First-principles data

According to BLYP, tetragonal ZnPbS2 (P-4m2, no. 115) has a volume of 29.4 Å³/atom.
According to rigid-ion Morse (force field), rutile GeO2 (P42/mnm) (-0.5% biaxial strain in the (001) plane) has a volume of 9.3 Å³/atom. As measured, unstrained GeO2 (P42/mnm) has a volume of 9.20 Å³/atom (diffraction).
At the PBE level, trigonal Al2ScN3 (P3m1, no. 156) (under uniaxial strain of +3% in the [0001] direction) shows a volume of 12.2 Å³/atom.
At the PET-OMat-S (machine-learned potential) level, rosiaite-type lead metaantimonate shows a volume of 15.3 Å³/atom. As measured, it has a volume of 14.54 Å³/atom (diffraction).
According to PBEsol, trigonal Cd2SrP2 (P-3m1, no. 164) has a volume of 23.2 Å³/atom.
At the LDA level, cubic Pt4LuY3Sb4 (P-43m, no. 215) shows a volume of 22.4 Å³/atom.
According to LAK, fluorite-type SrCl2 (Fm-3m) (+3% biaxial strain in the (001) plane) has a volume of 30.0 Å³/atom. In the lab, unstrained SrCl2 (Fm-3m) shows a volume of 28.30 Å³/atom (diffraction).
At the PET-OMAD-S (machine-learned potential) level, antiperovskite Ca3NSb ((111) plane strained biaxially by -1%) shows a volume of 21.8 Å³/atom. When unstrained Ca3NSb (Pm-3m) is measured, the volume is 22.87 Å³/atom (diffraction).
According to PBE+D3, trigonal Mg2BaSb2 (P-3m1, no. 164) has a volume of 32.2 Å³/atom. When Mg2BaSb2 (P-3m1) is measured, the volume is 31.92 Å³/atom (diffraction).
At the r2SCAN+D4 level, rock-salt NaBr (Fm-3m) shows a volume of 25.8 Å³/atom. Experimentally, it has a volume of 26.65 Å³/atom (305 K, diffraction).
At the SevenNet-0 (machine-learned potential) level, wurtzite boron phosphide ((11-20) plane strained biaxially by -1.2%) shows a volume of 11.6 Å³/atom. Experiment gives unstrained BP (F-43m) a volume of 11.68 Å³/atom (diffraction).
At the MACE-MPA-0 (machine-learned potential) level, tetragonal Cu2AgRu (P4/mmm, no. 123) shows a volume of 14.0 Å³/atom.
At the PBEsol level, body-centered tetragonal indium ((110) plane strained biaxially by +0.5%) shows a volume of 25.7 Å³/atom. In the lab, unstrained In (I4/mmm) shows a volume of 26.02 Å³/atom (diffraction).
According to PET-MAD-S 1.6 (machine-learned potential), tetragonal RuTaGe (P4/nmm, no. 129) has a volume of 16.0 Å³/atom.
According to SCAN, InAlP2 (P3m1) has a volume of 22.8 Å³/atom.
According to r²SCAN, CuAl2-type NiTa2 has a volume of 15.5 Å³/atom. When it is measured, the volume is 15.55 Å³/atom (diffraction).
At the RPBE level, hexagonal MoTiN2 (P63/mmc, no. 194) shows a volume of 10.1 Å³/atom.
According to PBEsol, orthorhombic SnBa (Cmcm, no. 63) has a volume of 38.1 Å³/atom. Experiment gives it a volume of 38.53 Å³/atom (diffraction).
At the r²SCAN level, cubic KH (potassium hydride) (Fm-3m, no. 225) shows a volume of 22.5 Å³/atom. When it is measured, the volume is 23.15 Å³/atom (diffraction).
At the LDA level, trigonal ordered Mg0.5Zn0.5Te (P3m1, no. 156) shows a volume of 29.4 Å³/atom.
According to PBE, c-boron arsenide (pressure: 10 GPa) has a volume of 13.0 Å³/atom. In the lab, BAs (F-43m) at ambient pressure shows a volume of 13.63 Å³/atom (diffraction).
According to WC, half-Heusler SnAuMg has a volume of 22.3 Å³/atom. In experiments on it, the volume is 21.95 Å³/atom (diffraction).
At the PET-OMat-S (machine-learned potential) level, tetragonal Li2CaGeO4 (lithium calcium germanate) (I-42m, no. 121) ((001) plane strained biaxially by +3%) shows a volume of 11.4 Å³/atom. Experimentally, unstrained Li2CaGeO4 (I-42m) has a volume of 10.89 Å³/atom (diffraction).
At the PET-OMat-S (machine-learned potential) level, half-Heusler NiScSb shows a volume of 18.9 Å³/atom.